DFT results

We ran DFT-LDA on orthorhombic LiMgBi (Cmcm) and found that its computed E_gap is 0.00 eV. As measured, LiMgBi (antifluorite type, F-43m) has a band gap of 0.4 eV.

We ran DD-RSH-CAM on triclinic C3H6Cl6Si3 (P-1) (at a pressure of 2 GPa) and found that its computed E_gap is 8.29 eV.

We ran HISS on LaLuO3 (P2/c) and found that its computed E_gap is 5.99 eV. Experimentally, LaLuO3 (Pnma) has an optical gap of 5.6 eV (at an unstated temperature, on a single crystal).

When rhombohedral BaLi4As2 (R-3m) (in the unit cell of BaLi4Sb2) is calculated with HSE06 hybrid DFT, the computed E_gap is 1.41 eV.

When Ca2Ir3Si (R-3m) is calculated with WC, the computed E_gap is 0.00 eV.

When tetragonal CaMnRuSi2 (I-4m2) (↑↑↓ spin order) is calculated with HSE06 hybrid DFT, the computed E_gap is 0.00 eV.

We ran DFT (PBEsol) on monoclinic LaSc3As4Te4 (Pm) (remark: doubtful: the gap is so narrow that the bands may be crossed or inverted) and found that its computed E_gap is 0.04 eV.

We ran vdW-DF3-opt1 on Ag2CuAl2 (I4/mmm) (on the lattice of Ag2CuIn2) and found that its computed E_gap is 0.00 eV.

We ran HSE06 hybrid DFT on tetragonal Zn2SiO4 (I4/mmm) and found that its computed E_gap is 3.20 eV. When Zn2SiO4 (willemite, R-3) is measured, the band gap is 5.4 eV.

We ran DFT (PBEsol) on orthorhombic Co4Ni (Immm) (biaxial ε_∥ = +2%, (100) plane) and found that its computed E_gap is 0.00 eV.

We ran GLLB-SC on tetragonal CaO2 (I4/mmm) (at a pressure of 12 GPa) and found that its computed E_gap is 5.75 eV.

We ran GW (G0W0 from r2SCAN) on tetragonal Li3VO4 (I4/mmm) (in the unit cell of Li3NbO4) and found that its computed E_gap is 1.42 eV. As measured, unstrained Li3VO4 (Pmn21) has an optical gap of 3.87 eV (single crystal, UV-visible transmission edge).

When tetragonal ZrPt2In (P4/mmm) is calculated with HSE06 hybrid DFT, the computed E_gap is 0.00 eV.

We ran rMS-RPBEl on Hf3TiRu2 (Amm2) and found that its computed E_gap is 0.00 eV.

We ran evGW@r2SCAN on triclinic In2Ga2B4AsP7 (P1) (P1 site ordering, fraction of unlike pairs = 32%) (remark: doubtful: a label or description may not fit the structure that was computed) and found that its computed E_gap is 1.11 eV.

When SrCdSSe (R3m) is calculated with B1WC, the computed E_gap is 2.68 eV.

When triclinic AgGaSO (P1) (P1 site ordering, fraction of unlike pairs = 60%) is calculated with B1WC (remark: doubtful: a label or description may not fit the structure that was computed), the computed E_gap is 1.67 eV.

We ran HSE06 hybrid DFT on hexagonal CeZnCd (P63/mmc) and found that its computed E_gap is 0.00 eV.

We ran WC on orthorhombic Ti2PdCuGa4 (Amm2) and found that its computed E_gap is 0.00 eV.

We ran HSE06 hybrid DFT on monoclinic Cu2SiSe3 (Cc) and found that its computed E_gap is 1.42 eV.

When Sb2Sc2Se3Te3 (R3m) is calculated with HSE06+D3(BJ), the computed E_gap is 0.73 eV.

We ran HSE06 hybrid DFT on orthorhombic MgAg2TeSe4 (Imma) (biaxial ε_∥ = +0.5%, (010) plane) and found that its computed E_gap is 0.00 eV.

When monoclinic Sr2AuAsO6 (C2/m) (biaxial ε_∥ = +1.5%, (010) plane) is calculated with HSE06 hybrid DFT, the computed E_gap is 3.23 eV.

We ran B1WC on monoclinic Sr2Ta2O7 (C2/m) and found that its computed E_gap is 5.95 eV. As measured, Sr2Ta2O7 (Cmcm) has a band gap of 4.5 eV.

We ran optB88-vdW on Nb3AlN (Cmcm) and found that its computed E_gap is 0.00 eV.

When trigonal Pb5SnS3Te3 (P3m1) (ε_[0001] = -1.2%, uniaxial) is calculated with rev-vdW-DF2, the computed E_gap is 0.40 eV.

We ran GW (G0W0 from r2SCAN) on tetragonal Li2CaNb2O7 (I4/mmm) and found that its computed E_gap is 2.99 eV.

When orthorhombic Mg2Zn5O7 (Imm2) (Imm2 site ordering, fraction of unlike pairs = 43%) is calculated with HSE06 hybrid DFT, the computed E_gap is 2.88 eV.

When monoclinic Ba2InGaO5 (Cm) is calculated with DFT-LDA, the computed E_gap is 1.81 eV.

We ran HSE06 hybrid DFT on orthorhombic HfRh5 (Cmmm) (biaxial ε_∥ = -0.5%, (001) plane) and found that its computed E_gap is 0.00 eV.

When tetragonal SrIrGe3 (I4mm) is calculated with optB88-vdW, the computed E_gap is 0.00 eV.

We ran evGW0@PBEsol on triclinic Cu4AlGa3O8 (P1) and found that its computed E_gap is 1.10 eV.